Computed values

hexagonal Hf₃AlB₈ (hafnium aluminum boride) [P6/mmm, hexagonal] was studied in r²SCAN, where its shear modulus equals 167 GPa and its Young's modulus equals 405 GPa.
orthorhombic CuGaTeS [I2₁2₁2₁, orthorhombic] was studied in r²SCAN, where its formation energy equals -0.46 eV per atom.
Within r²SCAN, tetragonal La₂PdGa₁₂ intermetallic [P4/nbm, tetragonal] is found to have a magnetic moment of 0.00 μB per atom.
the (110) monoclinic Ca₈Ta₁₁AsO₃₈ surface [P2, monoclinic] was studied in r²SCAN, where its surface energy equals 1.00 J/m².
Within r²SCAN, Cu24Ti4OsMo3Se32 [I-42m] is found to have a shear modulus of 22 GPa and a Young's modulus of 55 GPa.
A (101̄0) slab of hexagonal Hf₂TiN (hafnium titanium nitride) [P6₃/mmc, hexagonal] was studied in r²SCAN, where its work function equals 3.83 eV.
Within HSE, triclinic Zr₇SnO₁₆ (zirconium tin oxide) [P1, triclinic] is found to have a calculated band gap with spin-orbit coupling of 5.37 eV.
Within r²SCAN, orthorhombic In₃PS₂ [Immm, orthorhombic] is found to have a formation energy of -0.48 eV per atom.
Within r²SCANh, monoclinic Ga₃Nb₁₂SbO₃₆ [Cm, monoclinic] is found to have a calculated band gap with spin-orbit coupling of 3.03 eV, a density of 5.20 g/cm³ and an energy above competing phases of 92 meV/atom.
cryolite-type Na3CuF6 [P21/c] was studied in r²SCAN+rVV10, where its density equals 3.49 g/cm³, its energy above competing phases equals -58 meV/atom and its cohesive energy equals 3.85 eV/atom.
Measurements on Mg3Al2Si3O12 (Ia-3d) find a volume of 9.40 Å³/atom (298 K, diffraction). pyrope (Mg₃Al₂Si₃O₁₂) was studied in r²SCAN, where its volume equals 9.4 Å³ per atom.
Within r²SCAN, a (131) slab of orthorhombic V₅B₆ (vanadium boride) [Cmmm, orthorhombic] is found to have a surface energy of 3.21 J/m².
the (101̄1) rhombohedral K₃SbSeS₃ surface [R3c, rhombohedral] was studied in r²SCAN, where its surface energy equals 0.27 J/m².
Within r²SCAN, the (110) surface of La2Ru3Ga9 [Cmcm] is found to have a work function of 4.27 eV.
Within r²SCAN, hexagonal ordered Mg₁.₅Cd₁.₅Ag [P6̄2m, hexagonal] is found to have a density of 6.48 g/cm³, an energy above competing phases of 17 meV/atom and a states at Fermi level of 0.25 per eV per atom.
tetragonal HfSiO₄ [I4₁/amd, tetragonal] was studied in r²SCAN, of the electrons alone, at long wavelengths, where its birefringence equals 0.052 and its refractive index equals 1.925.